DFT results

[DD-r2SCANH] InNbO₄ in P2₁2₁2: theoretical band gap = 4.27 eV
[r2SCAN+rVV10] Nb₂V₂CN₃ in Pm (remark: doubtful: it includes the strain energy of another functional's geometry): ΔEf = -1.06 eV/atom
[r2SCAN+D3(BJ)] InTaO4 in I41/a: theoretical min. direct gap = 3.292 eV
[r²SCAN] SrPdH₆ in R3̄m, uniaxial strain ε = -2.25% along [0001]: mean lateral strain ε_lat = 0.503 %
[GGA-PBEsol] SnSi7 in Pmm2, at 1.5 GPa: average volume per atom = 21.2 Å^3/atom
[GGA-PBEsol] CsMg₄PAs₂ in P4/mmm: theoretical min. direct gap = 1.193 eV
[r²SCAN] MgPt₂Si₂ in C2/m: theoretical band gap = 0.00 eV
[DD-r2SCANH] SnZrCl₆ in R3̄, uniaxial strain ε = +0.8% along [0001]: theoretical band gap = 4.09 eV
[optB86b-vdW] RbInBr3 in Imm2: electron effective mass m* = 1.09 m₀
[r²SCAN] InGa₃Sb₄ in Pm: mean separation ⟨d⟩ between antimony and its 4 closest neighbors = 2.704 angstrom
[MACE-MPA-0 (machine-learned potential)] Bi₂O₂S in Pnnm: average volume per atom = 18.4 Å^3/atom
[vdW-DF2] MgHg₅S₂Te₄ in P3m1: theoretical band gap = 0.00 eV
[r²SCAN] Sn₂Ge₇Si in Cm: mean separation ⟨d⟩ between tin and its 4 closest neighbors = 2.620 angstrom
[GGA-PBEsol] BaMn₂As₂O in P4/mmm: incompressibility = 66 GPa
[MS1] ferroelectric LiTaO₃: average volume per atom = 10.6 Å^3/atom [measured: volume 10.57 Å³/atom (293 K, diffraction)]
[PBEsol+DMFT] MnFePtNi₃ in P4mm: maximum long-time d-shell magnetic moment in the paramagnetic phase = 3.361 μ_B, largest instantaneous d-shell magnetic moment = 3.555 μ_B
[rSCAN] LiScSe₂ in P3̄m1, in the unit cell of LiScS₂: theoretical min. direct gap = 1.969 eV
[GGA-PBEsol] Ga₂S₂Se in Cc, -2% (001) biaxial strain: average volume per atom = 21.9 Å^3/atom
[vdW-DF-C09] A15 V3Pd in Pm-3n: wavenumber of the lowest-lying optical phonon at the Brillouin zone centre (negative if imaginary) = 90.37 cm^-1
[GGA-PBEsol] Rh₃PtGa₂ in P2/m, +3% (001) biaxial strain: density of states within about 0.2 eV of the Fermi energy = 0.731 states/eV per atom, strain energy = 26.70 meV per atom, mean in-plane stress (negative in compression) = 9.541 GPa
[r²SCAN] WMoSn in I4/mmm, at 1.5 GPa: density of states within about 0.2 eV of the Fermi energy = 0.286 states/eV per atom
[PET-OMat-S (machine-learned potential)] Na₂Ag₂ThS₄ in C2/m: ΔEf = -1.10 eV/atom
[AM05] InGa₃As₄ in Pmm2, +1% (010) biaxial strain: average volume per atom = 24.9 Å^3/atom
[HISS] Hf3Zr2S6Se4 in P3m1: theoretical min. direct gap = 1.833 eV
[GGA-PBEsol] Sc2InAlN4 in P2/m: incompressibility = 212 GPa
[PBEsol+SOC] WCrO₄ in Immm (remark: doubtful: the cell's symmetry or starting geometry may have kept it from a lower structure): density of states within about 0.4 eV of the Fermi energy = 0.281 states/eV per atom
[r2SCAN+rVV10] Sn₃GeSe₄ in Cm: density ρ = 4.940 g cm⁻³, average nearest-neighbor distance ⟨dNN⟩ = 2.653 angstrom, lattice constant a = 16.05 angstrom, unit cell dimension b = 3.825 angstrom, c = 11.41 angstrom, conventional unit-cell parameter β = 134.4 °
[BLYP] TlGaCl₆ in R3̄: electron effective mass m* = 0.46 m₀
[LDA] Mg₂Cu₃S₄Te in R3m, uniaxial strain ε = -3% along [0001]: density of states within about 0.2 eV of the Fermi energy = 0.663 states/eV per atom, strain energy = 5.358 meV per atom, uniaxial stress (tension positive) = -2.553 GPa
[r²SCAN] Mg₃Cu₃S₄Te₂ in P3m1: ΔEf = -0.64 eV/atom
[GGA-PBEsol] AgCu2PS4 in Pmn21: ΔEf = -0.29 eV/atom
[HSE] RbCdClBr2 in P21/m, +1.5% biaxial strain in the (001) plane, other dimensions held: theoretical min. direct gap = 4.254 eV